First-principles data

We ran HSE06 on a neutral copper-site vacancy (V_Cu) (13-fold site) in ScCu5Sn2 (space group P4/mmm) (supercell size: 32 atoms) and found that its density of states within about 0.4 eV of the Fermi energy is 0.245 states/eV per atom. We ran r2SCAN on S substituting for Te in Sc4CuTe (space group P21/m) (1 in 4) and found that its density of states within about 0.4 eV of the Fermi energy is 0.949 states/eV per atom. We ran HSE06 on a neutral silicon-site vacancy (V_Si) in LaCu6Si2 (space group P4/mmm) (supercell size: 36 atoms) and found that its density of states within about 0.4 eV of the Fermi energy is 0.298 states/eV per atom. When Ga2NAs (space group Cm) is calculated with r2SCAN, the density of states within about 0.4 eV of the Fermi energy is 0.072 states/eV per atom. We ran HSE06 on neutral interstitial iridium (Ir_i) in Ba2Ir3O8 (space group C2/m) (supercell size: 26 atoms) (remark: doubtful: the average over energy may be far from the value at the Fermi level itself, and can even change the other way) and found that its density of states within about 0.4 eV of the Fermi energy is 0.232 states/eV per atom. We ran LDA on a neutral carbon interstitial (C_i) in ZrPtIn5 (space group P4/mmm) (supercell size: 28 atoms) and found that its density of states within about 0.4 eV of the Fermi energy is 0.419 states/eV per atom. When bismuth replacing silicon (Bi_Si) in V6SiC3 (space group P2_1/m) (site fraction 1/4) is calculated with r2SCAN+SOC, the density of states within about 0.4 eV of the Fermi energy is 0.653 states/eV per atom. We ran rMS-RPBEl on TiTa2WN4 (space group P3m1) and found that its density of states within about 0.4 eV of the Fermi energy is 0.240 states/eV per atom. When ruthenium replacing titanium (Ru_Ti) (15-fold site) in Ti5Si3 (space group P6_3/mcm) (site fraction 1/20) is calculated with r2SCAN, the density of states within about 0.4 eV of the Fermi energy is 0.695 states/eV per atom. We ran LAK on substitutional silver (Ag_W) (14-fold site) in W (space group Pm-3n) (doped with 12.5% silver) and found that its density of states within about 0.4 eV of the Fermi energy is 0.596 states/eV per atom. When Ti4InC2P (space group P-6m2) is calculated with r2SCAN, the density of states within about 0.4 eV of the Fermi energy is 0.461 states/eV per atom. When Ta substituting for Ti in Ti3Ni2Au3 (space group P-62m) (1 in 9) is calculated with optB88-vdW (remark: doubtful: the average over energy may be far from the value at the Fermi level itself, and can even change the other way), the density of states within about 0.4 eV of the Fermi energy is 0.946 states/eV per atom. We ran LDA on InGe6Te8 (space group R-3) and found that its density of states within about 0.4 eV of the Fermi energy is 0.371 states/eV per atom. We ran r2SCAN+rVV10 on Cu substituting for Pt in MnPt2Ag (space group P2/m) (1 in 16) and found that its density of states within about 0.4 eV of the Fermi energy is 0.461 states/eV per atom, its total spin magnetic moment of the cell is 0.000 μ_B and its maximum site-projected spin moment is 4.079 μ_B. We ran PBEsol on lutetium replacing yttrium (Lu_Y) (next to 4 P) in Y4AsP2 (space group P2_1/m) (site fraction 1/16) and found that its density of states within about 0.4 eV of the Fermi energy is 0.579 states/eV per atom. When bismuth replacing niobium (Bi_Nb) in beta-Nb2C (site fraction 1/18) is calculated with r2SCAN, the density of states within about 0.4 eV of the Fermi energy is 0.450 states/eV per atom. When silicon replacing cobalt (Si_Co) in Ta2Co (space group I4/mcm) (site fraction 1/8) is calculated with r2SCAN, the density of states within about 0.4 eV of the Fermi energy is 0.878 states/eV per atom. When CsK3Mg2Pb2 (space group Pm) is calculated with PBEsol, the density of states within about 0.4 eV of the Fermi energy is 0.492 states/eV per atom, the shear modulus (VRH average) is 6.55 GPa, the E_VRH is 16.68 GPa and the VRH Poisson's ratio is 0.274. We ran r2SCAN+SOC on gallium replacing boron (Ga_B) in PtB (space group R-3m) (site fraction 1/14) and found that its density of states within about 0.4 eV of the Fermi energy is 0.255 states/eV per atom. When Mg4Pd5Au4 (space group P-1) is calculated with LDA, the density of states within about 0.4 eV of the Fermi energy is 0.345 states/eV per atom. We ran HISS on indium replacing palladium (In_Pd) in Ag2PdSn (space group P-6m2) (site fraction 1/9) (remark: doubtful) and found that its density of states within about 0.4 eV of the Fermi energy is 0.322 states/eV per atom. Experiment gives Fe3Ge (Pm-3m) an ordered moment of 2.2 μB (for Fe, magnetization and Mossbauer spectroscopy). We ran SOGGA on Fe3Ge (space group Pm-3m) and found that its density of states within about 0.4 eV of the Fermi energy is 0.966 states/eV per atom, its spin polarisation near the Fermi level is -46.27 % and its maximum site-projected spin moment is 2.212 μ_B. When a neutral nickel-on-arsenic antisite defect (Ni_As) (site 2 of 3) in Ca2Pd3NiAs4 (space group P-4m2) (supercell size: 30 atoms) is calculated with LDA, the density of states within about 0.4 eV of the Fermi energy is 0.562 states/eV per atom. We ran SOGGA11 on D022 VAl3 and found that its density of states within about 0.4 eV of the Fermi energy is 0.319 states/eV per atom.